Computed values

Q: What does WC give for Ge2 Pb1 Si1 [P3m1]?
A: The density of states within about 0.2 eV of the Fermi level is 0.143 states/eV per atom.

Q: What does PET-OMAD-S+D3(BJ) (machine-learned potential) give for ordered Zn0.5Cd0.5S0.5Se0.5 [Pm] (under uniaxial strain of -1% in the [010] direction)?
A: The volume is 23 Å³ per atom.

Task: estimate the GW (G₀W₀@PBE) result for InGa2AlO6 [R3] (-1.5% biaxial strain in the (0001) plane).
Answer: theoretical band gap 4.3 eV

Task: estimate the GGA-PBE result for olivine-type LiMnAsO4 (remark: not the ground state).
Answer: mean electron mass 0.42 electron masses

Q: What does GW (G₀W₀@PBE) give for C1 Ga2 S1 [P3m1]?
A: The theoretical band gap is 1.9 eV.

Task: estimate the SevenNet-l3i5+D3(BJ) (machine-learned potential) result for cubic HfO2.
Answer: energy of formation -3.6 eV per atom
In experiments on HfO2 (monoclinic, P21/c), the formation enthalpy is -1144.7 kJ/mol (298 K).

Q: What does GGA-PBEsol give for orthorhombic MgSiN2 [Pna21]?
A: The hole mass (harmonic mean over directions) is 1.401 m_e.

Q: What does PET-OMat-S (machine-learned potential) give for Ag1 Cd3 Co1 Ru3 [P4mm]?
A: The elastic constant C44 is 46.74 GPa.

Task: estimate the GGA-PBEsol result for Ca2 Ni6 P5 [I4/mmm] (P = 6 GPa).
Answer: density of states within about 0.4 eV of the Fermi level 0.524 states/eV per atom

Task: estimate the LDA result for Hf1 N1 [F-43m] (remark: doubtful).
Answer: mean Fermi velocity 7.399 10⁵ m/s

Q: What does PET-OMat-S (machine-learned potential) give for 24R-ZnS [R3m] (+1.5% biaxial strain in the (11-20) plane)?
A: The volume is 21 Å³ per atom.
As measured, unstrained ZnS (4-layer polytype, P63mc) has a volume of 19.81 Å³/atom (diffraction).

Task: estimate the GGA-PBEsol result for Ca2Mg2HfScGe4 [Amm2] (+0.8% biaxial strain in the (001) plane).
Answer: volume 21 Å³ per atom